| formula | space group | case | measured | method | result |
|---|---|---|---|---|---|
| Re₄V₅ | I4/mmm | - | - | r2SCAN | V_zz(Re) -4.38 ×10²¹ V/m²; rhenium electric field gradient (EFG) asymmetry parameter 0.07; size of the Re NMR quadrupolar coupling C_Q 206 MHz; highest Re NQR frequency 61.6 MHz |
| CsAl(SO4)2 | P-3m1 | - | - | r2SCAN | occupation n_5p per Cs atom 6.0; occupied Cs 5p band center relative to the valence band maximum -5.44 eV; occupation n_3p per Al atom 0.8; occupied Al 3p band center relative to the valence band maximum -7.42 eV; occupation n_3p per S atom 1.2; occupied S 3p band center relative to the valence band maximum -6.47 eV |
| Zr₆AsS₂ | Pnnm | - | - | r2SCAN | average QTAIM charge of Zr 0.86 e; average QTAIM charge of As -1.88 e; average QTAIM charge of S -1.64 e |
| Sm2Fe12P7 | P-6 | - | - | r2SCAN | Fermi-level density of states 0.52 per eV per atom |
| MgHfIrPt | I-4m2 | - | - | r2SCAN | formation energy per atom -0.96 eV per atom |
| In₂YK₃O₆ | C2/m | - | - | r2SCAN | effective mass of holes at 5° to the a-axis 2.6 m0; b-axis hole mass m_h,b 3.2 m0; hole eff. mass (5° from ab-plane normal) 17 m0 |
| NpCeSe₂S | Cmcm | - | - | r2SCAN+rVV10 | magnetization 0.43 T; spin polarisation P(E_F) 100 % |
| Al₂NiTa₆ | P6̄2m | - | - | r2SCAN | imaginary part of the interband dielectric function at 3 eV 18; imaginary part of the interband dielectric function at 5 eV 13 |
| YNi2Al10 | Cmcm | - | - | r2SCAN | occupation n_4d per Y atom 2.4; yttrium 4d band centre (filled states only, Fermi level at zero) -2.84 eV; occupation n_3d per Ni atom 8.9; nickel 3d band centre (filled states only, Fermi level at zero) -2.89 eV; occupation n_3p per Al atom 2.2; aluminum 3p band centre (filled states only, Fermi level at zero) -4.55 eV |
| C6H5BrN2 | P21/c | - | volume 12.28 Å³/atom (173 K, diffraction) | r2SCAN+rVV10 | mean atomic volume 11.8 Å^3/atom |
| GaZrNi₂ | P6₃/mmc | - | - | r2SCAN | V_zz(Ni) -2.79 ×10²¹ V/m²; nickel electric field gradient (EFG) asymmetry parameter 0.00; size of the Ni NMR quadrupolar coupling C_Q 10.9 MHz; highest Ni NQR frequency 5.47 MHz; V_zz(Zr) -5.47 ×10²¹ V/m²; zirconium electric field gradient (EFG) asymmetry parameter 0.00 |
| Ti₂CSe | R3m | - | - | r2SCAN | resistivity–mean free path product along the worst axis 61.3 ×10⁻¹⁶ Ω m² |
| Ir₄FeTi₅ | P4/mmm | - | - | r2SCAN | net magnetic moment μ 0.06 μ_B/atom |
| Sr2Bi3 | Immm | - | - | r2SCAN+rVV10 | absorption cross section per unit volume of a small sphere in water from 400 to 700 nm 12 μm²/μm³; absorption cross section per unit volume of a small sphere in water from 700 to 1350 nm 3.4 μm²/μm³ |
| HfAg₃CsS₄ | P4̄3m | - | - | r2SCAN+rVV10 | E_hull 110 meV per atom; crystal binding energy relative to isolated atoms 4.11 eV per atom; crystal density 4.86 g/cc; energy of formation including the spin-orbit interaction -0.858 eV per atom |
| InCu₅Si | P4/mmm | - | - | r2SCAN | bulk modulus 128 GPa |
| Ir₂VNb₅ | P4̄m2 | - | - | r2SCAN | average Bader volume per Nb atom 14.6 Å3; average Bader volume per V atom 11.5 Å3; average Bader volume per Ir atom 23.7 Å3 |
| NiPt3Ge4 | Pm | - | - | r2SCAN | Fermi-level density of states 0.29 per eV per atom |
| Ba3Sr4In | P4/mmm | - | - | r2SCAN | mean atomic volume 54.0 Å^3/atom |
| IrNi₂Fe₂ | C2/m | - | - | r2SCAN | shear modulus G 75.7 GPa; elastic modulus 203 GPa; negative ratio of transverse to axial strain 0.34; crystal density 11.6 g/cc; incompressibility K 216 GPa; A^U 2.3 |
| AlCsP₂Se₆S | C2 | - | - | r2SCAN+rVV10 | minimum phosphorus–sulfur bond distance d_min 2.15 Å; minimum phosphorus–selenium bond distance d_min 2.18 Å; minimum aluminum–selenium bond distance d_min 2.54 Å; minimum cesium–sulfur bond distance d_min 3.54 Å |
| PtMnAgO₆ | C2/c | - | - | r2SCAN | mean atomic volume 11.1 Å^3/atom |
| MnRh4Ga5 | P4/mmm | - | - | r2SCAN | imaginary part of the interband dielectric function at 3 eV 13; imaginary part of the interband dielectric function at 5 eV 5.9 |
| PtNi₉Ti₂ | P4/mmm | - | - | r2SCAN | absolute local spin moment on Pt including SOC 0.15 Bohr magnetons; net spin moment with SOC 1.29 μB per formula unit |
| Ni₆CoV₂ | Fmmm | - | - | r2SCAN | occupation n_3d per V atom 3.9; vanadium 3d band centre (filled states only, Fermi level at zero) -2.66 eV; occupation n_3d per Co atom 7.8; cobalt 3d band centre (filled states only, Fermi level at zero) -2.67 eV; occupation n_3d per Ni atom 8.8; nickel 3d band centre (filled states only, Fermi level at zero) -2.24 eV |
| Ti6VAl5 | P2/m | - | - | r2SCAN | mean atomic volume 16.2 Å^3/atom |
| AlInZrMg | Pmmm | - | - | r2SCAN | Fermi-level DOS projected onto Zr 4d orbitals (per eV per Zr atom) 0.72; Fermi-level DOS projected onto In 5s orbitals (per eV per In atom) 0.010; Fermi-level DOS projected onto In 5p orbitals (per eV per In atom) 0.14; Fermi-level DOS projected onto Al 3p orbitals (per eV per Al atom) 0.12 |
| RuAsTe | P2₁/c | Ru-99 Mossbauer data | - | r2SCAN | Ru Mössbauer isomer shift with respect to ruthenium metal -0.48 mm/s; e²qQ for Ru -0.55 mm/s; V_zz(Ru) -7.15 ×10²¹ V/m²; ruthenium electric field gradient (EFG) asymmetry parameter 0.49 |
| Sn₂Al₄Ac₃ | C2/m | - | - | r2SCAN | occupation n_6d per Ac atom 2.2; actinium 6d band centre (filled states only, Fermi level at zero) -2.01 eV; occupation n_5f per Ac atom 0.3; actinium 5f band centre (filled states only, Fermi level at zero) -3.03 eV; occupation n_3p per Al atom 2.2; aluminum 3p band centre (filled states only, Fermi level at zero) -2.77 eV |
| C₁₂H₁₆OSi | P2₁ | - | - | r2SCAN+rVV10 | occupation n_2p per O atom 4.6; occupied O 2p band center relative to the valence band maximum -4.12 eV |
| MnCr | Pm3̄m | - | - | r2SCAN | free-carrier plasma energy without interband screening 5.18 eV; lowest plasmon frequency 15.15 eV; total solar absorptance of an opaque surface 52 %; light transmittance τ_v of a 10 nm layer 38 %; average imaginary part of the interband relative permittivity (800–2500 nm) 7.7 |
| La₃AsTe₂ | C2/m | - | - | HSE06 | calculated band gap in the presence of spin-orbit coupling 0.00 eV |